DFT results

At the DFT-r2SCAN level, tetragonal WO<sub>3</sub> [#130] (uniaxial [001] strain of +1.5%, laterally clamped) (remark: doubtful) shows a reflectance at 589 nm of 24.84 % and an extinction coefficient at 589 nm of 0.152.
According to DFT (LDA), BaSrH<sub>2</sub>Br<sub>4</sub> [#1] (P1 configuration, 58% heteroatomic pairs) (remark: doubtful: it includes the strain energy of another functional's geometry) has an energy relative to the Pm order of 7.090 meV/atom.
According to DFT-PBEsol, ordered Hf<sub>3</sub>Ga<sub>0.5</sub>Al<sub>0.5</sub> [#187] has a formation energy of -0.2 eV/atom.
At the PET-OMat-S (machine-learned potential) level, CuMo<sub>8</sub> [#139] shows a shear modulus (Hill average) of 58.67 GPa, a Young's modulus (Hill average) of 161.8 GPa, an elastic constant C11 of 295.8 GPa, an elastic constant C12 of 192.6 GPa, an elastic constant C13 of 164.6 GPa and an elastic constant C33 of 362.2 GPa.
At the DFT (LDA) level, PdNi<sub>3</sub>Ge<sub>2</sub> [#99] shows a density of states within about 0.2 eV of the Fermi level of 0.195 states/eV per atom.
At the r2SCAN+rVV10 level, Pt<sub>2</sub>Ni<sub>3</sub>B<sub>2</sub> [#12] (external pressure of 3 GPa) shows a density of states within about 0.2 eV of the Fermi level of 0.450 states/eV per atom.
At the r2SCAN+D3(BJ) level, Ga<sub>2</sub>Al<sub>2</sub>NAs<sub>3</sub> [#115] (+1.5% (001) biaxial strain) shows a computed band gap of 0.9 eV.
According to DFT-PBEsol, TiIrCu<sub>4</sub> [#216] (-1.2% (001) biaxial strain) has a volume of 12 Å³/atom.
According to DFT-r2SCAN, Ge<sub>3</sub>Si<sub>2</sub>C [#8] (+2% (001) biaxial strain) has a lattice constant a of 12.52 Å, a lattice constant b of 3.700 Å, a lattice constant c of 5.185 Å, a density of 4.380 g/cm³, a mean distance to the nearest neighbour of 2.155 Å and a shortest distance from C to its first shell of neighbours of 2.025 Å.
At the DFT-r2SCAN level, MnCu4S5 [I-4] (-2% biaxial strain in the (001) plane) (remark: doubtful: the smearing may have much effect on the result) shows a net magnetic moment of 0.1 μB/atom.
At the DFT (LDA) level, Fe<sub>3</sub>Co<sub>4</sub>Ni<sub>5</sub> [#123] shows a density of states within about 0.4 eV of the Fermi level of 0.975 states/eV per atom, a spin polarisation near the Fermi level of -42.98 % and a largest spin moment on one atom of 2.767 μB.
According to DFT-PBEsol, Al<sub>5</sub>Ga<sub>3</sub>P<sub>4</sub>As<sub>4</sub> [#1] has a density of states within about 0.4 eV of the Fermi level of 0.315 states/eV per atom.
According to DFT (LDA), WSe<sub>2</sub> [#187] (+3% (0001) biaxial strain) has a hole mass (harmonic mean over directions) of 0.768 m_e, an energy relative to the unstrained cell of 25.05 meV/atom and a mean in-plane stress, positive in tension of 6.402 GPa. In the lab, WSe2 (1H monolayer, P63/mmc) shows a hole mass of 0.42 m_e (monolayer, doped, scanning SET compressibility).
According to DFT-r2SCAN, Sn2Si4GeC [Pm] (at 3 GPa) has a lattice constant a of 6.651 Å, a lattice constant b of 3.856 Å, a lattice constant c of 6.721 Å, a density of 4.464 g/cm³, a mean distance to the nearest neighbour of 2.185 Å and a shortest distance from Si to its first shell of neighbours of 1.922 Å.
At the DFT-HSE06 level, Zn<sub>5</sub>HgSe<sub>3</sub>Te<sub>3</sub> [#156] (remark: doubtful: it includes the strain energy of another functional's geometry) shows a formation energy of -0.6 eV/atom.
At the DFT-r2SCAN level, AuSi4P2 [C2/m] shows a volume of 18 Å³/atom.
According to SevenNet-l3i5+D3(BJ) (machine-learned potential), KAlTe<sub>2</sub> [#15] has a formation energy of -0.8 eV/atom.
According to r2SCANh, ordered GaAs<sub>0.2</sub>Sb<sub>0.8</sub> [#82] (+1.5% (110) biaxial strain) has a computed band gap of 0.6 eV. Experimentally, unstrained GaAs0.2Sb0.8 (alloy, F-43m) has a band gap of 0.68 eV (polycrystal, 300 K, optical).
According to HISS, ordered ZrSe<sub>1.2</sub>Te<sub>0.8</sub> [#164] has a density of states within about 0.4 eV of the Fermi level of 0.142 states/eV per atom.
At the DFT-r2SCAN level, BaInVF6 [P3m1] (spins parallel) shows a computed band gap of 1.1 eV.
According to DFT-PBEsol, HfSb [#129] has a formation energy of -0.5 eV/atom.
According to DFT-r2SCAN, LuMnRh<sub>2</sub> [#47] (constrained to the TiMnRh<sub>2</sub> lattice) has a density of states within about 0.4 eV of the Fermi level of 0.414 states/eV per atom and a largest spin moment on one atom of 3.806 μB.
According to LAK, CdTe [#139] has a density of states within about 0.2 eV of the Fermi level of 0.218 states/eV per atom and a mean Fermi velocity of 4.334 10⁵ m/s.
According to SG4, ZrPd<sub>5</sub>Ga [#123] has a volume of 16 Å³/atom.
At the revTPSS level, Zr<sub>7</sub>AlN<sub>2</sub> [#225] (remark: doubtful: it includes the strain energy of another functional's geometry) shows a formation energy of -0.8 eV/atom.
At the DFT-PBEsol level, Sr2RuSnO6 [P4/mmm] shows a formation energy of -2.1 eV/atom.
According to DFT-PBEsol, Sr<sub>2</sub>HgGe [#123] (P4/mmm configuration, 67% heteroatomic pairs) has a shear modulus (Hill average) of 22.80 GPa, a Young's modulus (Hill average) of 57.01 GPa, a Poisson's ratio (Hill average) of 0.250, a longitudinal speed of sound in a polycrystal of 3.244 km/s, a transverse speed of sound in a polycrystal of 1.873 km/s and an elastic Debye temperature of 202.3 K.
According to BEEF-vdW, CrSi [P213] (-1.5% uniaxial strain along [110]) has a computed band gap of 0.0 eV. When unstrained CrSi (P213) is measured, the band gap is 0 eV (metallic, no gap).
According to r2SCAN+D3(BJ), C<sub>12</sub>H<sub>8</sub>N<sub>2</sub>Te<sub>4</sub> [#2] (external pressure of 1 GPa) has a volume of 12 Å³/atom.
According to mBJ, theta-Al2O3 [C2/m] (+3.38% shear strain between [100] and [010]) (remark: doubtful: the differences between the cells may be largely numerical noise or rounding) has a mean electron effective mass of 0.43 m_e.
At the DFT-PBEsol level, Ti<sub>2</sub>Ir<sub>3</sub>CuSi<sub>4</sub> [#115] shows an elastic constant C33 of 345.7 GPa, an elastic constant C44 of 43.84 GPa and a Poisson's ratio (Hill average) of 0.410.
At the DFT-r2SCAN level, CdMg3Te4 [Pmm2] shows a formation energy of -0.9 eV/atom.